With HSEsol, we obtain for the (112̄0) CrLa₂O₆Zn surface (R3̄) (film 8.3 angstroms in thickness) a computed bandgap of 2.10 eV. With PBEsol, we obtain for the (100) NiO₆Sb₂ surface (P4₂/mnm) (film 7.0 angstroms in thickness) a computed bandgap of 0.35 eV. Measurements on NiO6Sb2 (tetragonal trirutile, P42/mnm) find a band gap of 3.2 eV (powder, nanostructure, UV-vis absorption). Calculations on a (110)-oriented film of MoNbW (~8 Å thick ({10-10} of the parent hexagonal lattice), outermost W replaced by Ta) with HSE06 yield a computed bandgap of 0.00 eV. Calculations on Zr3Co2Au (P4/mmm) with HSE12s yield a computed bandgap of 0.00 eV. Calculations on the (100) surface of MgTe (P42/mnm) (15.5 Å film) with HSE06 yield a computed bandgap of 3.30 eV. Experimentally, bulk MgTe (F-43m) has a band gap of 3.6 eV. Calculations on the (110) Pd₃Te₂ surface (Cmcm) (film 3.7 angstroms in thickness) with HSE06 yield a computed bandgap of 0.00 eV. With HISS+SOC, we obtain for the (110) Ba₂Se₃ surface (I4₁md) (film 6.4 angstroms in thickness) a computed bandgap of 2.30 eV. Calculations on Ca₃Ga₂InZn₉ (Fmm2) with r2SCAN yield a computed bandgap of 0.00 eV. With PBEsol, we obtain for the (101) BeCu₂I₄ surface (I4̄2m) (film 15.8 angstroms in thickness) a computed bandgap of 2.55 eV. With r2SCAN, we obtain for the (101) Br₂Cl₄Cs₂S surface (I4/mmm) (film 11.9 angstroms in thickness) a computed bandgap of 2.25 eV. With r2SCAN+rVV10, we obtain for Co₃IrTe₈ (C2/m) a computed bandgap of 0.00 eV. With r2SCAN, we obtain for Ag2Pd3Sn (C2/m) a computed bandgap of 0.00 eV. With HSE06, we obtain for Br₆GeMn₂ (C2/m) a computed bandgap of 3.60 eV. Calculations on Cs4RhO4 (C2/m) with HISS yield a computed bandgap of 2.99 eV. With PBEsol, we obtain for the (110) Ca₅Ga surface (P4/mmm) (film 10.6 angstroms in thickness) a computed bandgap of 0.00 eV. With HSEsol, we obtain for the (110) Co₄GaSc₅ surface (P4/mmm) (film 4.4 angstroms in thickness) a computed bandgap of 0.00 eV. With HSE06, we obtain for MgPdAuZn5 (C2/m) a computed bandgap of 0.00 eV. With r2SCAN+SOC, we obtain for the (110) surface of Zr2TiAu (P4/mmm) (6.6 Å film) a computed bandgap of 0.00 eV. With SG4, we obtain for Au₄NiPdSn₈ (C2/m) a computed bandgap of 0.00 eV. With HSE06, we obtain for the (110) Ga₂MnO₄ surface (C2/m) (film 11.5 angstroms in thickness) (remark: not the ground state) a computed bandgap of 2.28 eV. Calculations on a (101) film of EuRu2As2 (about 8 Å thick) with r2SCAN yield a computed bandgap of 0.00 eV. With HSE06, we obtain for Co₂P₂Y (P4/nmm) a computed bandgap of 0.00 eV. With HSE06, we obtain for the (100) BIr surface (P4/nmm) (film 4.3 angstroms in thickness) a computed bandgap of 0.00 eV. With r2SCAN+SOC, we obtain for the (311) IrSn₂ surface (Fm3̄m) (film 3.8 angstroms in thickness) a computed bandgap of 0.00 eV. Experimentally, bulk IrSn2 (Fm-3m) has a band gap of 0 eV (a metal, no gap).